First-principles data

With DFT (PBEsol), we obtain for monoclinic zinc pyroarsenate in C2/m, #12 (fixed Mn$_{2}$As$_{2}$O$_{7}$ cell) an average nearest-neighbor distance ⟨d$_{NN}$⟩ of 1.776 Å and an average nearest-neighbor distance at the 6-coordinate Zn site of 2.160 Å.

With DFT (PBEsol), we obtain for orthorhombic CaYSi$_{2}$ in Amm2, #38 an electron-phonon resistivity at 300 K of 31.7 micro-ohm cm.

With DFT (PBEsol), we obtain for cubic Fr$_{2}$TlInI$_{6}$ in Fm$\bar{3}$m, #225 an average ε$_{∞}$ of 5.979, a direction-averaged n(0) of 2.445 and an optical anisotropy Δn (n$_{e}$ − n$_{o}$) of 0.000.

Calculations on hexagonal ScZrZn$_{4}$Ga$_{2}$ in P$\bar{6}$m2, #187 with MACE-MPA-0 (machine-learned potential) yield a V/N of 16.9 Å^3/atom.

With hybrid DFT (HSE06), we obtain for trigonal CaSiSeO$_{6}$ in P312, #149 a bulk modulus B$_{0}$ of 141 GPa.

Calculations on tetragonal Ba$_{2}$FeO$_{2}$F$_{2}$ in I4/mmm, #139 (fixed Sr$_{2}$FeO$_{2}$F$_{2}$ cell) with PET-OMat-S (machine-learned potential) (remark: without LO-TO splitting) yield a highest Γ-point phonon frequency of 473 1/cm.

Calculations on hexagonal YHBrI in P6$_{3}$mc, #186 with rVV10 yield a V/N of 24.6 Å^3/atom.

With TPSS, we obtain for tetragonal AlB$_{4}$N$_{5}$ in I$\bar{4}$m2, #119 (biaxially strained by -2.25% in the (001) plane) an E$_{strained}$ − E$_{unstrained}$ of 16.25 meV per atom and an average in-plane stress (tensile positive) of -17.45 GPa.

Calculations on InGaAlN3 in Cm (+1.6% biaxial strain in the (010) plane) with SevenNet-0 (machine-learned potential) yield an E$_{strained}$ − E$_{unstrained}$ of 6.858 meV per atom and an average in-plane stress (tensile positive) of 5.348 GPa.

With DFT (r2SCAN), we obtain for Mg3ZnGe2O8 in R-3m (remark: without LO-TO splitting) a highest Γ-point phonon frequency of 768 1/cm.

With SevenNet-l3i5 (machine-learned potential), we obtain for trigonal VNb$_{3}$CN$_{3}$ in P3m1, #156 a bulk modulus B$_{0}$ of 327 GPa.

Calculations on tetragonal TiTaCoAl$_{5}$ in P4/mmm, #123 with PET-OMat-S (machine-learned potential) (remark: not the ground state) yield a V/N of 15.4 Å^3/atom.

With DFT (PBEsol), we obtain for rhombohedral In$_{3}$BPSb$_{3}$ in R3m, #160 (fixed In$_{3}$BAsSb$_{3}$ cell) a frequency of the lowest Γ-point optical mode (negative values denote imaginary frequencies) of 30.20 1/cm.

Calculations on tetragonal Al$_{2}$S$_{2}$Te in I4$_{1}$md, #109 with DFT (PBEsol) yield a theoretical E$_{g}$ of 2.56 eV.

Calculations on hexagonal lanthanum indate in P6$_{3}$/mmc, #194 with DFT (PBEsol) yield a formation energy from the elements of -2.56 eV per atom.

With hybrid DFT (HSE06), we obtain for AgPbF6 in P-1 (on the lattice of AgSnF6) (remark: without LO-TO splitting) a highest Γ-point phonon frequency of 546 1/cm.

Calculations on Cu2HgBrCl2I in P1 with DFT (PBEsol) yield a formation energy from the elements of -0.48 eV per atom.

Calculations on tetragonal YRe$_{2}$Ga$_{2}$C in P4/mmm, #123 with DFT (PBEsol) yield a frequency of the lowest Γ-point optical mode (negative values denote imaginary frequencies) of 89.33 1/cm.

Calculations on MgCdPt2In2 in P-4m2 (+1% biaxial strain in the (001) plane) with DFT (r2SCAN) yield an electronic density of states near the Fermi level (within about 0.2 eV) of 0.399 states/eV per atom and an average in-plane stress (tensile positive) of 1.172 GPa.

Calculations on TaRuBi in F-43m with HSE03 yield a theoretical E$_{g}$ of 1.07 eV.

With r2SCAN+D4+SOC, we obtain for BaZnAl3 in I-4m2 a V/N of 22.9 Å^3/atom.

Calculations on h-scandium nitride with PET-OMAD-S (machine-learned potential) yield a V/N of 13.1 Å^3/atom. When ScN (Fm-3m) is measured, the volume is 10.94 Å³/atom (diffraction).

Calculations on trigonal GeSi$_{2}$ in P$\bar{3}$m1, #164 (biaxially strained by -3% in the (0001) plane) with evGW0@r2SCAN yield a theoretical E$_{g}$ of 0.77 eV.

With optPBE-vdW, we obtain for Bi2STeBr2 in P3m1 a theoretical E$_{g}$^dir of 1.116 eV.

With DFT (r2SCAN), we obtain for monoclinic YSc$_{2}$In$_{3}$TeS$_{5}$ in Cm, #8 a formation energy from the elements of -1.50 eV per atom.

Calculations on monoclinic Li$_{2}$InRhO$_{4}$ in P2/m, #10 with hybrid DFT (HSE06) yield a V/N of 10.0 Å^3/atom.

Calculations on orthorhombic YCoAl$_{2}$ in Cmcm, #63 (+1% [100] uniaxial strain) with r2SCAN+SOC yield a V/N of 17.7 Å^3/atom.

Calculations on orthorhombic Ir$_{2}$RhCu in Pmm2, #25 with DFT (PBEsol) yield a frequency of the lowest Γ-point optical mode (negative values denote imaginary frequencies) of 126.2 1/cm, an electron-phonon coupling constant λ of 0.337 and a 300 K electron mean free path of 5.914 nm.

With DFT (PBEsol), we obtain for hexagonal Al$_{3}$PAs$_{2}$ in P6$_{3}$mc, #186 an electron effective mass of 0.38 m0.

With DFT (r2SCAN), we obtain for CdHgZn2Te4 in P3m1 (remark: without LO-TO splitting) a highest Γ-point phonon frequency of 183 1/cm.

Calculations on La4S2TeSeH4 in C2/m with DFT-LDA yield a formation energy from the elements of -1.64 eV per atom.

Calculations on hexagonal WTaSi$_{2}$ in P$\bar{6}$m2, #187 with DFT (r2SCAN) yield a ρλ perpendicular to the c-axis of 10.27 10⁻¹⁶ Ω m² and an out-of-plane (c-axis) ρλ product of 16.20 10⁻¹⁶ Ω m².